DFT results

r²SCAN+rVV10 run on Mo3Ni2O8 (P6_3mc) finished: largest local moment = 1.63 μ_B, saturation magnetic polarisation Js = 0.33 T, energy change from FM to the most stable non-FM ordering = 2 meV per magnetic atom [experiment: ordered moment = 1.1 μB (hexagonal, polar honeycomb M2Mo3O8 type, single crystal, for Ni, 2 K, single-crystal neutron diffraction)]
r²SCAN+rVV10 run on ordered Ti2Se0.5S0.5 (P4mm) finished: largest local moment = 1.13 μ_B, saturation magnetic polarisation Js = 0.00 T, abs((N_↑ − N_↓)/(N_↑ + N_↓)) at EF = 0.00 %, energy change from FM to the most stable non-FM ordering = -17 meV per magnetic atom
r²SCAN run on HfGaGdCaO6 (Pc) (remark: the magnetic order is undecided) finished: largest local moment = 6.86 μ_B, saturation magnetic polarisation Js = 0.68 T, energy change from FM to the most stable non-FM ordering = 0.0 meV per magnetic atom
r²SCANh run on Bi2NiO6 (P42/mnm) (remark: the magnetic order is undecided) finished: largest local moment = 1.68 μ_B, saturation magnetic polarisation Js = 0.00 T
r²SCAN+U run on vanadyl molybdate (Pnma) finished: largest local moment = 0.71 μ_B, saturation magnetic polarisation Js = 0.00 T, energy change from FM to the most stable non-FM ordering = -2 meV per magnetic atom [experiment: VMoO5 (P4/n): ordered moment = 0.41 μB (for V, 2 K, neutron powder diffraction)]
r²SCAN run on GeV16S24 (P-1) finished: largest local moment = 1.87 μ_B, saturation magnetic polarisation Js = 0.00 T
r²SCAN run on Ni2Cu7Be8Pb (P4/nmm) (remark: the magnetic order is undecided) finished: largest local moment = 0.18 μ_B, saturation magnetic polarisation Js = 0.02 T, abs((N_↑ − N_↓)/(N_↑ + N_↓)) at EF = 5 %, energy change from FM to the most stable non-FM ordering = 0.0 meV per magnetic atom
r²SCAN run on Nb2KO4 (Pmmn) (remark: the magnetic order is undecided) finished: largest local moment = 0.09 μ_B, saturation magnetic polarisation Js = 0.03 T, abs((N_↑ − N_↓)/(N_↑ + N_↓)) at EF = 27 %
r²SCAN run on Zn3Mn3B (Fd-3m) finished: largest local moment = 3.23 μ_B, saturation magnetic polarisation Js = 1.27 T, abs((N_↑ − N_↓)/(N_↑ + N_↓)) at EF = 6 %, energy change from FM to the most stable non-FM ordering = 45 meV per magnetic atom
r²SCAN run on NiCoMnGe (P2_1/m) finished: largest local moment = 3.54 μ_B, saturation magnetic polarisation Js = 1.32 T, abs((N_↑ − N_↓)/(N_↑ + N_↓)) at EF = 15 %, energy change from FM to the most stable non-FM ordering = 4 meV per magnetic atom [experiment: NiCoMnGe (alloy, Fm-3m): saturation moment per atom = 1.025 μB (5 K, magnetisation isotherm to 50 kOe)]
r²SCAN+rVV10 run on Sn2Pd4Cs3 (Fmmm) (remark: the magnetic order is undecided) finished: largest local moment = 0.05 μ_B, saturation magnetic polarisation Js = 0.02 T, abs((N_↑ − N_↓)/(N_↑ + N_↓)) at EF = 13 %
r²SCAN+rVV10 run on alpha-silver(II) sulphate (C2/c) finished: largest local moment = 0.43 μ_B, saturation magnetic polarisation Js = 0.00 T, energy change from FM to the most stable non-FM ordering = -55 meV per magnetic atom
r²SCAN run on Ni7Hf (Fm-3m) finished: largest local moment = 1.03 μ_B, saturation magnetic polarisation Js = 0.40 T, abs((N_↑ − N_↓)/(N_↑ + N_↓)) at EF = 78 %, energy change from FM to the most stable non-FM ordering = 152 meV per magnetic atom
r²SCAN+rVV10 run on Ga2Mn2Se5 (P-3m1) finished: largest local moment = 4.32 μ_B, saturation magnetic polarisation Js = 0.00 T, energy change from FM to the most stable non-FM ordering = -46 meV per magnetic atom
r²SCAN run on Ir5FeMg2B2 (P4/mbm) finished: largest local moment = 3.26 μ_B, saturation magnetic polarisation Js = 0.00 T, abs((N_↑ − N_↓)/(N_↑ + N_↓)) at EF = 0.00 %, energy change from FM to the most stable non-FM ordering = -26 meV per magnetic atom
HSE run on Y2V2O7 (Fd-3m) finished: largest local moment = 0.83 μ_B, saturation magnetic polarisation Js = 0.19 T, energy change from FM to the most stable non-FM ordering = 5 meV per magnetic atom